* K₂Li₂Te₄Zr (space group C222, orthorhombic): r²SCAN computed minimum vertical band gap 1.801 eV
* ordered ZnS₀.₆Te₀.₄ (space group C2, monoclinic): r²SCAN crystal density 4.934 g/cm³, nearest-neighbor distance averaged over all atoms 2.403 Å, cell parameter a 12.68 Å, lattice constant b 5.674 Å, c lattice constant 8.970 Å, cell angle beta (conventional cell) 134.9 degrees
* CuNb₂Ru (space group P4/mmm, tetragonal): HSE bulk modulus 215 GPa
* In₃Zr (space group I4/mmm, tetragonal), (001) biaxial strain, ε = -1.2%: HSEsol computed bandgap 0.0 eV
* AlCu₂ (space group C2/m, monoclinic): r²SCAN V/N 12 A^3/atom
* CaCoLaRh (space group Amm2, orthorhombic): r²SCAN (remark: doubtful: it relaxed to a cell whose proportions differ from the given one's by over 8%) DOS near E_F (about ±0.2 eV) 0.802 states/eV per atom, average v_F 2.705 10⁵ m/s, spin polarization around the Fermi energy -40.58 %, shear modulus (VRH average) 18.78 GPa, Young's modulus (Voigt–Reuss–Hill average) 49.88 GPa, largest atomic spin magnetic moment 1.774 Bohr magnetons
* Br₃ClCs₂F₂Se (space group Fmm2, orthorhombic): r²SCAN mean electronic dielectric constant ε_∞ 3.187, isotropically averaged refractive index n(λ → ∞) 1.785
* B2 AlRu (space group Pm3̄m, cubic), under biaxial strain of +1.5% in the (110) plane, other dimensions fixed: HSE computed bandgap 0.0 eV; vs observed: unstrained AlRu (Pm-3m): band gap = 0 eV (metallic, no gap)
* AsSbSiZn (space group Cc, monoclinic): HSE computed minimum vertical band gap 1.545 eV, hole effective mass m_h* harmonically averaged over directions 0.166 mₑ
* Ba₃C₄La (space group I4/mmm, tetragonal): GGA-PBEsol shear modulus (VRH average) 21.33 GPa, Young's modulus (Voigt–Reuss–Hill average) 55.96 GPa, elastic tensor component C11 69.74 GPa, elastic tensor component C12 43.39 GPa, elastic tensor component C13 35.17 GPa, elastic tensor component C33 79.21 GPa
* ordered Sc₀.₅In₀.₂₅Al₀.₂₅N (space group P3m1, trigonal): WC hole effective mass m_h* harmonically averaged over directions 0.647 mₑ
* AgHg₃ (space group Cmmm, orthorhombic): GGA-PBEsol lowest ω_opt(Γ) (< 0 if imaginary) 31.55 cm-1
* CoFe₂NiPd₂ (space group P4mm, tetragonal): MACE-MPA-0 (machine-learned potential) V/N 13 A^3/atom
* AsCaPd₂Si (space group Fmm2, orthorhombic): HISS V/N 18 A^3/atom
* Sr2PtCu3 (space group R-3m), on the lattice of Sr2PtPd3: HSE computed bandgap 0.0 eV
* As₄In₅N (space group R3m, rhombohedral): r²SCAN (remark: without LO-TO splitting) highest phonon wavenumber at q = 0 (without LO–TO splitting) 496 cm-1
* ilmenite-type MnNiO₃, (0001) biaxial strain, ε = -3%: vdW-DF-cx net magnetization 0.2 μB/atom; vs observed: unstrained MnNiO3 (ilmenite, R-3): saturation moment per atom = 0.14 μB (approximate, per formula unit)
* AgRhTi (space group C2/c, monoclinic): PET-OMat-S (machine-learned potential) shear modulus (VRH average) 30.88 GPa, Young's modulus (Voigt–Reuss–Hill average) 86.79 GPa, Poisson's ratio ν_H in the Hill approximation 0.405, aggregate compressional wave velocity V_P 4.632 km s⁻¹, transverse elastic wave velocity in the polycrystal 1.848 km s⁻¹, Debye temperature from elastic constants 248.2 K
* AsAuLa (space group P6₃/mmc, hexagonal): r²SCAN+D3(BJ) formation energy -1.1 eV/atom
* ordered Hf₀.₅Zr₀.₅Mn₂ (space group F4̄3m, cubic), +1% strain along [110], no Poisson relaxation: HSE computed bandgap 0.0 eV
* BeO (space group P4₂/mnm, tetragonal), ε_[001] = +1%, uniaxial: r²SCAN-L E(ε) − E(0) 0.794 meV/atom, applied uniaxial stress (σ > 0 for tension) 4.091 GPa
* ScSF (space group Pnma): GGA-PBEsol V/N 16 A^3/atom
* Ti3Pt (space group Pm-3n): GGA-PBEsol (remark: without LO-TO splitting) highest phonon wavenumber at q = 0 (without LO–TO splitting) 312 cm-1
* Be₂Se₅Zn₃ (space group R3m, rhombohedral): HSE (remark: without LO-TO splitting) highest phonon wavenumber at q = 0 (without LO–TO splitting) 552 cm-1
* BiLaO₄ (space group C2/c, monoclinic): r²SCAN+D4 (remark: without LO-TO splitting) highest phonon wavenumber at q = 0 (without LO–TO splitting) 631 cm-1
* AgS₈Sc₅ (space group F4̄3m, cubic): HSE computed minimum vertical band gap 2.407 eV
* SrRuIrO6 (space group P312): r²SCAN (remark: doubtful) formation energy -1.5 eV/atom
* BaPtSe₆ (space group P1̄, triclinic): GGA-PBEsol (remark: doubtful) low-frequency dielectric constant 20
* Nb5In (space group P4/mmm), +2.4% biaxial strain in the (001) plane: r²SCAN strain component in the direction normal to (001) -2.198 %
* cubic spinel GeO₄Zn₂ (space group Fd3̄m, cubic): GGA-PBEsol lowest ω_opt(Γ) (< 0 if imaginary) 103.2 cm-1, average κ_L at 300 K 11.17 W/m-K, isotropic average of the lattice thermal conductivity tensor at 300 K in the absence of isotopic disorder 11.42 W/m-K
* GaO₄V (space group C2/m, monoclinic): GGA-PBEsol low-frequency dielectric constant 45
* KCuCl2 (space group I-42d): HSE computed bandgap 3.0 eV